TaWS4 (space group #187); DFT-PBE; density of states within about 0.4 eV of the Fermi energy: 0.327 states/eV per atom
awaruite (Ni3Fe); DFT-PBE; density of states within about 0.4 eV of the Fermi energy: 0.875 states/eV per atom; spin polarization near the Fermi level: -60.38 %; maximum site-projected spin moment: 2.899 μB; vs lab value: ordered moment = 2.75 μB (for Fe, neutron diffraction)
TiCo2Al (space group #123); DFT-PBE; density of states within about 0.4 eV of the Fermi energy: 0.577 states/eV per atom; spin polarization near the Fermi level: 36.03 %; maximum site-projected spin moment: 0.635 μB; vs lab value: TiCo2Al (Fm-3m): ordered moment = 0.35 μB (for Co)
Li2Al2P2IBr (space group P3m1), 1 + 1 superlattice; DFT-PBEsol; density of states within about 0.4 eV of the Fermi energy: 0.303 states/eV per atom
W3Re (space group #131); DFT-r2SCAN; density of states within about 0.4 eV of the Fermi energy: 0.678 states/eV per atom
TaAsP (space group #123), superlattice, 1/1 stacking; DFT-PBE; density of states within about 0.4 eV of the Fermi energy: 0.435 states/eV per atom
MoTaS4 (space group P-6m2); rev-vdW-DF2; density of states within about 0.4 eV of the Fermi energy: 0.328 states/eV per atom
Li2AgBi (space group #216); DFT-r2SCAN; density of states within about 0.4 eV of the Fermi energy: 0.049 states/eV per atom
cubic Laves phase HfNi2; DFT (LDA); density of states within about 0.4 eV of the Fermi energy: 0.788 states/eV per atom
Mn2NiCuSb2 (space group #115); DFT-PBE; density of states within about 0.4 eV of the Fermi energy: 0.370 states/eV per atom; spin polarization near the Fermi level: -0.76 %; maximum site-projected spin moment: 3.751 μB
Mn2Ni2SeSTe2 (space group #156), superlattice, 2/2 stacking; revTPSS (remark: doubtful); density of states within about 0.4 eV of the Fermi energy: 0.414 states/eV per atom; spin polarization near the Fermi level: 38.94 %; maximum site-projected spin moment: 3.924 μB
Sn2Ge2S4Se3Te (space group #156), superlattice, 2/2 stacking; revPBE+D3(BJ); density of states within about 0.4 eV of the Fermi energy: 0.244 states/eV per atom
HgAs2 (space group #98); DFT-PBEsol; density of states within about 0.4 eV of the Fermi energy: 0.184 states/eV per atom
Mo2PtAg (space group #25); TPSS; density of states within about 0.4 eV of the Fermi energy: 0.656 states/eV per atom
CuCo2Ge2 (space group #51); DFT (LDA); density of states within about 0.4 eV of the Fermi energy: 0.659 states/eV per atom; maximum site-projected spin moment: 0.004 μB
CoNiCu (space group #44); DFT-PBE; density of states within about 0.4 eV of the Fermi energy: 1.130 states/eV per atom; spin polarization near the Fermi level: -70.62 %; maximum site-projected spin moment: 1.683 μB
V4Ga2PN (space group P-6m2), 2 + 2 superlattice; DFT (LDA); density of states within about 0.4 eV of the Fermi energy: 0.831 states/eV per atom
Ti2FeNiSn2 (space group #115), superlattice, 1/1 stacking; DFT-r2SCAN; density of states within about 0.4 eV of the Fermi energy: 0.483 states/eV per atom; spin polarization near the Fermi level: -19.21 %; maximum site-projected spin moment: 2.174 μB
LaPtGe (space group #109); r2SCAN+rVV10; density of states within about 0.4 eV of the Fermi energy: 0.595 states/eV per atom
HfZrS2SeTe (space group #6), superlattice, 2/2 stacking; rev-vdW-DF2; density of states within about 0.4 eV of the Fermi energy: 0.204 states/eV per atom
Zr4CN3 (space group #12); vdW-DF-cx; density of states within about 0.4 eV of the Fermi energy: 0.288 states/eV per atom
TiSiGe2 (space group #115); DFT-r2SCAN; density of states within about 0.4 eV of the Fermi energy: 0.390 states/eV per atom
ScNbRu2 (space group #225); SCAN; density of states within about 0.4 eV of the Fermi energy: 0.218 states/eV per atom
Pb2CSn (space group #156); DFT-r2SCAN; density of states within about 0.4 eV of the Fermi energy: 0.471 states/eV per atom
Ta4Nb2C3N3 (space group #189), superlattice, 2/2 stacking; r2SCAN+rVV10; density of states within about 0.4 eV of the Fermi energy: 0.465 states/eV per atom
Fe2PdNi (space group #123); DFT-PBEsol; density of states within about 0.4 eV of the Fermi energy: 0.720 states/eV per atom; spin polarization near the Fermi level: -47.33 %; maximum site-projected spin moment: 2.800 μB
InAuB2C2 (space group #164); rVV10; density of states within about 0.4 eV of the Fermi energy: 0.341 states/eV per atom
LaGeSn (space group I-4m2); DFT-r2SCAN; density of states within about 0.4 eV of the Fermi energy: 0.435 states/eV per atom
MgCuSn (space group F-43m); rev-vdW-DF2; density of states within about 0.4 eV of the Fermi energy: 0.342 states/eV per atom
TaWMo4 (space group #67), superlattice, 2/2 stacking; LAK; density of states within about 0.4 eV of the Fermi energy: 0.489 states/eV per atom
fcc nickel; DFT-PBEsol; density of states within about 0.4 eV of the Fermi energy: 1.515 states/eV per atom; spin polarization near the Fermi level: -67.20 %; maximum site-projected spin moment: 0.647 μB; vs lab value: ordered moment = 0.62 μB (for Ni, neutron scattering)
Fe2Co2N (space group #123); DFT-r2SCAN; density of states within about 0.4 eV of the Fermi energy: 0.730 states/eV per atom; spin polarization near the Fermi level: -73.75 %; maximum site-projected spin moment: 2.756 μB